First-principles data

Formula, Symmetry, Case, Functional, Remark, Result, experiment
Ga2 In3 N8 Sc3, "P2/m, monoclinic", -, PBEsol, -, electron band mass 0.20 m_0, -
Rh3P2, P-4m2, -, r2SCAN+SOC, -, average volume per atom 14 Å3/atom, -
MgZrIrCo, F-43m, -, PBEsol, -, average volume per atom 15 Å3/atom, -
Pb2Hg2S3Se, R-3m, -, r2SCAN, -, average DOS within approximately ±0.2 eV of the Fermi level 0.053 states/eV per atom, -
Ba1 Ga1 In1 Mg2, "I4mm, tetragonal", -, r2SCAN, -, unit cell dimension a 4.794 Å; c lattice constant 12.11 Å; volumetric mass density 4.421 g/cm3; ⟨dNN⟩ 2.965 Å, -
gamma-trisilicon tetranitride, "Fd-3m, cubic", +2.4% axial strain in the [001] direction, LAK, -, theoretical lowest direct band-gap energy E_dir 4.193 eV, "unstrained Si3N4 (γ, spinel, Fd-3m): band gap 5.05 eV"
S1 Se3 Sn1 Ta1, "P3m1, trigonal", -, r2SCAN+rVV10, without LO-TO splitting, highest Γ-point phonon frequency 338 cm^-1, -
Ga1 Ir2 Ta1, "I4/mmm, tetragonal", -, WC, doubtful: it includes the strain energy of another functional's geometry, enthalpy of formation -0.6 eV/atom, -
CdHg3ZnS5, R3m, -, HSE06, -, average volume per atom 25 Å3/atom, -
Al1 Pt3, "Pm-3m, cubic", -, RPA@r2SCAN, -, enthalpy of formation -0.7 eV/atom, "Al1 Pt3 (P4/mbm): formation enthalpy -280 kJ/mol, or -0.7255 eV/atom (quoted from the de Boer 1988 and Pretorius 1991 compilations)"
S6 Sb3 Sc1, "R-3, rhombohedral", -, r2SCAN, -, static dielectric constant ε0 30, -
TaFeNiGa, I-4m2, -, HSE06, -, net magnetization 0.5 Bohr magnetons per atom, -
B2 Fe3 Pd1, "Fmm2, orthorhombic", -, BEEF-vdW, -, average volume per atom 10 Å3/atom, -
Pt1 V2 Zn5, "C222, orthorhombic", -, HSE06, -, lowest zone-center optical phonon frequency (negative if imaginary) 11.53 cm^-1, -
ZnSiO3, R3c, -, rigid-ion Morse (force field), -, single-crystal elastic constant C44 50.66 GPa; highest Γ-point phonon frequency of the simulation cell 935.8 cm^-1; Poisson's ratio (Hill) 0.326; longitudinal sound speed in the polycrystalline material 7.390 km s⁻¹; aggregate shear-wave velocity VS 3.759 km s⁻¹; Debye temperature from elastic constants 606.3 K, -
S1 Se1 Sn2, "Cm, monoclinic", -, PBE0, doubtful: the cell's symmetry or starting geometry may have kept it from a lower structure, average volume per atom 26 Å3/atom, -
β-nickel monoaluminide, -, +1% axial strain in the [110] direction, optB88-vdW, without LO-TO splitting, highest Γ-point phonon frequency 284 cm^-1, -
Be1 Cd1 S2 Se3 Te1 Zn4, "P1, triclinic", -, PBEsol, -, longitudinal sound speed in the polycrystalline material 4.498 km s⁻¹; aggregate shear-wave velocity VS 2.376 km s⁻¹; Debye temperature from elastic constants 282.5 K, -
zinc-blende GaSb, F-43m, +3.6% shear strain between [001] and [110], PET-OMAD-S (machine-learned potential), -, E_strained − E_unstrained 4.015 meV per atom; tangential stress 1.252 GPa, -
Mo1 Nb1 S6 V1, "Cm, monoclinic", -, rVV10, -, lowest zone-center optical phonon frequency (negative if imaginary) 114.4 cm^-1, -
N2 Se1 Th2, "P-3m1, trigonal", -1% axial strain in the [1-100] direction, PBEsol+SOC, -, E_strained − E_unstrained 0.893 meV per atom; uniaxial tensile stress (negative in compression) -1.440 GPa, -
Cd1 Ge1 O5 Si1, "C2/c, monoclinic", -, PBEsol, without LO-TO splitting, highest Γ-point phonon frequency 893 cm^-1, -
Be2Cu, Fd-3m, -, PBEsol, -, electron-phonon interaction constant lambda 0.172; mean free path le of conduction electrons at 300 K 28.04 nm, -
MoRuP, P-62m, -, r2SCAN, -, theoretical band-gap energy 0.0 eV, "MoRuP (Pnma): band gap 0 eV (a metal, no gap)"